DFT results

Formula  Space group  System  measured  Method  Remark  Cell volume per atom [Å3/atom]
Ag2InSbSe4  Cmme  -  -  r²SCAN  -  23.2
TaSSe  R3m  -  -  optB88-vdW  -  21.3
WTiCrC3  P-6m2  ordered P-6m2 structure with 14% unlike-atom pairs  -  r²SCAN  -  9.8
C13H10N4O5  C2  at 1.5 GPa  C13H10N4O5 (C2) at ambient pressure: volume 9.89 Å³/atom (120 K, diffraction)  r2SCAN+D3(BJ)-ATM  -  8.9
Cu2HgGeSe3Te  Cm  +2.4% [010] uniaxial strain  -  r²SCAN  -  24.7
CoCu3Al6  P3m1  -1.5% [1-100] uniaxial strain  -  r²SCAN  -  14.0
SrCaZnP2  Cmc21  biaxially strained by -3% in the (001) plane  -  r²SCAN  -  22.7
AuInGeSe2S2  C2  +0.8% [100] uniaxial strain  -  GGA-PBEsol  -  23.8
YNiIn  P-62m  biaxially strained by +2% in the (10-10) plane  -  r²SCAN  -  20.4
Pd2Cu2Ag3  Cm  biaxially strained by +3% in the (010) plane  -  GGA-PBEsol  -  14.7
ordered As2Te1.5S1.5  Cm  -  -  rev-vdW-DF2  -  25.0
Na2SnBrI3  I4mm  at 6 GPa  -  N12  -  32.9
C5H6O2  P21/c  -  volume 9.14 Å³/atom (163 K, diffraction)  HSE06+D3(BJ)  doubtful: the cell isn't fully relaxed  8.9
CaMgCoGa2  P4/mmm  -  -  PET-OMat-S (machine-learned potential)  -  20.3
Ag2CdSnTe4  I-42m  +1% [001] uniaxial strain  -  r²SCAN  -  34.0
Hf2CrNi  P4/mmm  -  -  SevenNet-0 (machine-learned potential)  -  16.2